Simulation summary

* BaHfP2O8 (P-3m1), -1.5% biaxial strain in the (0001) plane: r2SCAN meta-GGA (remark: without LO-TO splitting) highest zone-center phonon frequency 1227 cm-1
* Ti2AgAl3 (Cmmm): PET-OMat-S (machine-learned potential) (remark: without LO-TO splitting) highest zone-center phonon frequency 329 cm-1
* PtHf$_3$S$_3$Se$_5$ (P3m1, #156), +2% biaxial (0001) strain at constant perpendicular cell length: r2SCAN+rVV10 (remark: without LO-TO splitting) highest zone-center phonon frequency 310 cm-1
* Ag2GaScS4 (I-4): DFT (PBEsol) (remark: without LO-TO splitting) highest zone-center phonon frequency 361 cm-1
* Ti6O (P-31m): HSE06 hybrid DFT (remark: without LO-TO splitting) highest zone-center phonon frequency 511 cm-1
* AuMnF$_6$ (R$\bar{3}$, #148): r2SCAN meta-GGA (remark: doubtful: the cells may be in different spin or electronic states, so their differences needn't come from the stated change; without LO-TO splitting) highest zone-center phonon frequency 557 cm-1
* InNbO4 (Cmcm): DFT (PBEsol) (remark: without LO-TO splitting) highest zone-center phonon frequency 890 cm-1; vs expt.: InNbO4 (P2/c): highest zone-centre phonon = 817 cm⁻¹ (powder, Raman spectroscopy)
* cubic gallium antimonide, +3.6% shear, axes [001] and [110]: DFT (PBEsol) (remark: without LO-TO splitting) highest zone-center phonon frequency 223 cm-1; vs expt.: unstrained GaSb (zinc blende, F-43m): highest zone-centre phonon = 225.6 cm⁻¹ (Raman scattering)
* D022 VNi3 (I4/mmm): PET-OMat-S (machine-learned potential) (remark: without LO-TO splitting) highest zone-center phonon frequency 268 cm-1
* La$_4$O$_4$TeS (Cmmm, #65), +1.6% (100) biaxial strain: DFT (PBEsol) (remark: without LO-TO splitting) highest zone-center phonon frequency 528 cm-1
* Ga$_2$SeI$_4$ (I4/mmm, #139): optB88-vdW (remark: without LO-TO splitting) highest zone-center phonon frequency 142 cm-1
* Zr2AgGa (P4/mmm): SOGGA (remark: without LO-TO splitting) highest zone-center phonon frequency 221 cm-1
* Pb$_3$Sn$_2$Se$_2$Te$_3$ (R3m, #160), -2.4% strain along the [1$\bar{1}$00] axis, no transverse cell relaxation: DFT (PBEsol) (remark: without LO-TO splitting) highest zone-center phonon frequency 147 cm-1
* NbOIBr$_2$ (C2, #5): SevenNet-l3i5+D3(BJ) (machine-learned potential) (remark: without LO-TO splitting) highest zone-center phonon frequency 608 cm-1
* AuInO$_2$ (P6$_3$/mmc, #194): DFT (PBEsol) (remark: without LO-TO splitting) highest zone-center phonon frequency 655 cm-1
* Zn$_3$BeS$_4$ (P$\bar{4}$3m, #215): DFT (PBEsol) (remark: without LO-TO splitting) highest zone-center phonon frequency 510 cm-1
* Ta3In (P4/mmm), -2.4% biaxial strain in the (100) plane: r2SCAN meta-GGA (remark: without LO-TO splitting) highest zone-center phonon frequency 189 cm-1
* Bi$_3$ScSe$_4$Te$_2$ (Cm, #8): r2SCAN+D3(BJ) (remark: without LO-TO splitting) highest zone-center phonon frequency 232 cm-1
* palmierite-type Nb$_2$Ba$_3$O$_8$ (R$\bar{3}$m, #166): MACE-MPA-0 (machine-learned potential) (remark: without LO-TO splitting) highest zone-center phonon frequency 811 cm-1
* AlGaPBi (Cc, #9): MACE-MPA-0 (machine-learned potential) (remark: without LO-TO splitting) highest zone-center phonon frequency 375 cm-1
* MgScTiCSn (Pmmm, #47), +2.25% strain along the [010] axis, no transverse cell relaxation: MACE-MPA-0 (machine-learned potential) (remark: without LO-TO splitting) highest zone-center phonon frequency 415 cm-1
* InZnScLu (I4/mmm, #139), -1.5% (110) biaxial strain: PET-MAD-S 1.6 (machine-learned potential) (remark: without LO-TO splitting) highest zone-center phonon frequency 198 cm-1
* YLa$_3$O (Pm$\bar{3}$m, #221), under 1.5 GPa pressure: DFT-LDA (remark: without LO-TO splitting) highest zone-center phonon frequency 327 cm-1
* Sr$_2$SeH$_2$ (I4/mmm, #139), +6.75% shear, axes [110] and [001]: DFT (PBEsol) (remark: without LO-TO splitting) highest zone-center phonon frequency 934 cm-1
* B2 rhodium aluminide (Pm$\bar{3}$m, #221), -1% (111) biaxial strain: HSE06 hybrid DFT (remark: without LO-TO splitting) highest zone-center phonon frequency 301 cm-1
* Ru$_2$MoTi$_3$ (P4/mmm, #123): DFT (PBEsol) (remark: without LO-TO splitting) highest zone-center phonon frequency 348 cm-1
* PtSn$_2$Zr$_2$S$_{10}$ (P$\bar{3}$m1, #164), under 1.5 GPa pressure: PET-OMat-S+D3(BJ) (machine-learned potential) (remark: without LO-TO splitting) highest zone-center phonon frequency 372 cm-1
* AuNa$_2$KSe$_2$ (Pnnm, #58): HSE06 hybrid DFT (remark: without LO-TO splitting) highest zone-center phonon frequency 236 cm-1
* NaIF$_6$ (R$\bar{3}$, #148): vdW-DF-C09 (remark: without LO-TO splitting) highest zone-center phonon frequency 543 cm-1
* SnIn$_2$Au (I$\bar{4}$m2, #119): PET-OMat-S (machine-learned potential) (remark: without LO-TO splitting) highest zone-center phonon frequency 114 cm-1
* AgKTe (P6$_3$/mmc, #194): WC (remark: without LO-TO splitting) highest zone-center phonon frequency 147 cm-1
* PbSc (Cmcm, #63): N12 (remark: without LO-TO splitting) highest zone-center phonon frequency 206 cm-1